Computed values

Calculations on cerium(III) nitride in Fm-3m, no. 225 with AM05 yield a V/N of 16 Å3/atom. In experiments on it, the volume is 15.73 Å³/atom (diffraction).
Calculations on GeLi2Zn in F-43m, no. 216 with r2SCAN+D3 yield an a of 6.033 angstrom. Measurements on GeLi2Zn (F-43m) find a = 6.114 Å (cubic, single crystal, 173 K, single-crystal X-ray diffraction).
With HSE, we obtain for C15 NdPt2 an E_f of -1.2 eV atom⁻¹. As measured, it has a formation enthalpy of -293.8 kJ/mol, or -1.015 eV/atom (powder, direct synthesis calorimetry).
With LAK, we obtain for CuSCN in Pbca a V/N of 17 Å3/atom. When CuSCN (Pbca) is measured, the volume is 16.53 Å³/atom (diffraction).
With HSEsol, we obtain for Ag11KO16V4 in Pbca, no. 61 an E_f of -1.2 eV atom⁻¹.
Calculations on half-Heusler titanium cobalt antimonide with revPBE yield a Ti spin moment of 0.00 μB and a Co spin moment of 0.00 μB.
Calculations on chrysoberyl (beryllium aluminium oxide) with HSE yield a calculated band gap of 8.4 eV. When BeAl2O4 (Pnma) is measured, the band gap is 9.0 eV (single crystal, 300 K, estimate from VUV reflection and luminescence excitation spectra).
With revPBE+D3, we obtain for pyrite-type manganese diselenide (remark: D3 may have made this false; in its own antiferromagnetic order) a net spin moment of 0.0 μB/atom. Measurements on MnSe2 (P-3m1) find a saturation moment per atom of 1.3 μB (monolayer, film, approximate, MBE-grown on GaSe-seeded GaAs).
Calculations on Ca3LiO6Os in R-3c, no. 167 with BLYP yield an Os spin moment of 1.26 μB. As measured, it has an ordered moment of 2.2 μB (for Os, neutron powder diffraction).
With RPBE, we obtain for Ge3Sc5 in P63/mcm, no. 193 a V/N of 21 Å3/atom.
With r²SCAN, we obtain for Sr(OH)2 in Pnma an a of 9.836 angstrom, a cell length b of 3.913 angstrom and a unit-cell edge length c of 6.039 angstrom.
With HSEsol, we obtain for thenardite (disodium sulfate) a V/N of 12 Å3/atom. Experimentally, it has a volume of 12.67 Å³/atom (diffraction).
Calculations on Cu2O2Sr in I41/amd, no. 141 (at the r2SCAN geometry) with r2SCAN0 yield a calculated band gap of 4.2 eV. In experiments on it, the band gap is 3.3 eV (tetragonal, direct).
With LAK, we obtain for perovskite KMgF3 in Pm-3m an E_f of -3.7 eV atom⁻¹.
Calculations on B2 IrLu in Pm-3m, no. 221 with r2SCAN+D3 yield a net spin moment of 0.0 μB/atom.
Calculations on Ag6Mo10O33 in P-1, no. 2 with r²SCAN yield a V/N of 13 Å3/atom. Experiment gives it a volume of 13.71 Å³/atom (diffraction).
With r²SCAN, we obtain for hcp technetium a C33 of 572 GPa and a C66 of 127 GPa.
Calculations on tetragonal strontium tungsten oxide with r²SCAN yield a maximum phonon frequency at Γ with the non-analytical term correction of 941 cm^-1.
With HSEsol, we obtain for mullite-type Bi2Fe4O9 an E_f of -1.6 eV atom⁻¹.
With BEEF-vdW, with its ensemble's spread, we obtain for Fe2MnGa in Fm-3m an E_f of -0.1 eV atom⁻¹.
With vdW-DF2, we obtain for B2 CoAl in Pm-3m an a of 2.891 angstrom. Measurements on CoAl (Pm-3m) find a = 2.857 Å (CsCl type).
With BLYP, we obtain for half-Heusler CoSbZr a calculated band gap of 1.1 eV.
Calculations on chalcopyrite silver thioaluminate with B3LYP yield an E_f of -1.0 eV atom⁻¹.
With r2SCAN0, we obtain for cubic perovskite barium zirconium oxide a maximum phonon frequency at Γ with the non-analytical term correction of 712 cm^-1.